Calculated properties

With DFT (r2SCAN), we obtain for ordered Ga$_{0.5}$Al$_{1.5}$O$_3$ (#148) a static relative permittivity of 10. Calculations on Zn$_3$InAlO$_6$ (#160) (biaxial ε$_∥$ = -1%, (0001) plane) with DFT-PBE yield an out-of-plane strain normal to (0001) of 0.824 %. With DFT-PBEsol, we obtain for cadmium(II) telluride (#180) (remark: without LO-TO splitting) a highest Γ-point phonon frequency of 170 cm⁻¹. Experimentally, CdTe (F-43m) has a highest zone-centre phonon of 141 cm⁻¹ (Raman scattering). With DFT-PBEsol, we obtain for Li$_2$BiSbO$_6$ (#146) (biaxial ε$_∥$ = +0.8%, (0001) plane) a length of lattice vector a of 5.395 Å, a unit-cell edge length c of 14.36 Å, a mass per unit volume of 6.065 g/cm³, a mean nearest-neighbor separation of 2.040 Å, a shortest O–neighbor distance in the first coordination shell of 1.996 Å and a longest O bond length in the first coordination shell of 2.378 Å. Calculations on HfMn$_3$Fe$_3$Ge$_6$ (#3) (under uniaxial strain of -2% in the [100] direction) with DFT-PBEsol yield an average DOS within approximately ±0.4 eV of the Fermi level of 0.671 states/eV per atom, a spin polarisation of the electronic states near the Fermi level of -25.03 %, a max. atomic spin moment m$_s$ of 1.721 μ_B, an elastic strain energy of 4.731 meV per atom and a uniaxial stress (tension positive) of -5.932 GPa. Calculations on hexaboron monoxide (#166) (under uniaxial strain of -4.5% in the [0001] direction) with DFT-PBEsol (remark: doubtful) yield a hole effective mass (harmonic mean over directions) of 0.497 m_0. With GLLB-SC, we obtain for zinc monosulfide (#186) (biaxial ε$_∥$ = +0.8%, (11$\bar{2}$0) plane) an electron effective mass of 0.20 m_0. As measured, unstrained ZnS (hexagonal (C6v)) has an electron mass of 0.28 m_e (single crystal). With WC, we obtain for CdAl$_3$ (#187) a lowest zone-centre optic mode frequency (negative when imaginary) of 52.18 cm⁻¹.